Simulation summary

At the GW (G0W0 from LDA) level, GaAl2PAs2 (P3m1) (+1% uniaxial strain along [0001], other dimensions held) shows a computed band-gap energy of 1.51 eV.
At the HSE06@PBE level, Pb2BiNbO6 (Pmm2) (on the lattice of Ba2BiNbO6) shows a computed band-gap energy of 2.29 eV.
At the RPBE+D3 level, BaCd2Sb2 (P-3m1, no. 164) (remark: doubtful: it includes the strain energy of another functional's geometry) shows an enthalpy of formation of -0.53 eV atom⁻¹.
According to PBE0@PBE, AlSb (+1.6% biaxial strain in the (001) plane) has a computed band-gap energy of 2.14 eV. In the lab, unstrained AlSb (F-43m) shows a band gap of 1.58 eV (indirect).
At the PBE+D3(BJ) level, Na7LiB4O10 (P1, no. 1) shows a computed minimum direct band gap of 3.724 eV.
According to DFT (PBEsol), ordered AlP0.5As0.5 (R3m, no. 160) has a lowest ω_opt(Γ) (< 0 if imaginary) of 85.14 cm-1.
At the DFT (PBEsol) level, tetragonal PbTiO3 (P4mm) (+0.5% biaxial strain in the (001) plane) shows a strain perpendicular to the (001) plane of -1.322 %.
At the PET-MAD-S 1.6 (machine-learned potential) level, TaNbMoSi6 (P2, no. 3) (+2% uniaxial strain along [001]) shows an atomic volume of 14.2 Å³ per atom.
At the DFT (r2SCAN) level, PbGeSi2O8 (P3m1, no. 156) shows a computed minimum direct band gap of 1.884 eV.
At the MACE-MPA-0 (machine-learned potential) level, a two-dimensional crystal of ordered TiSe1.5S1.5 (on the lattice of Hf2Se3S3) (remark: doubtful) shows a lowest ω_opt(Γ) (< 0 if imaginary) of 44.96 cm-1.
According to DFT (PBEsol), Ni has an atomic volume of 10.4 Å³ per atom. Experimentally, it has a volume of 10.94 Å³/atom (diffraction).
According to DFT (PBE), Ag2VNbO6 (R3, no. 146) (on the lattice of Ag2TaNbO6) has a ⟨d_NN⟩ of 1.930 Å and a mean V-site bond distance (CN = 6) of 1.986 Å.
According to DFT (PBE), MgAg2SiS4 (Pmn2_1, no. 31) has a m_e* of 0.23 m0.
According to DFT (PBEsol), B1 ZnO has an arithmetic mean of the Voigt and Reuss shear moduli of 69.87 GPa, an E_VRH of 186.7 GPa and an elastic stiffness coefficient c44 of 84.48 GPa. As measured, ZnO (P63mc) has a shear modulus of 44.2 GPa and a Young's modulus of 123.5 GPa (bulk reference value, conventional grain size).
According to PET-OMat-S (machine-learned potential), InAlSb2 (R3m) has an energy difference ΔE with respect to the F-43m ordered configuration of 0.144 meV atom⁻¹.
At the DFT (PBEsol) level, LuInAl2O6 (Cm, no. 8) shows an enthalpy of formation of -2.89 eV atom⁻¹.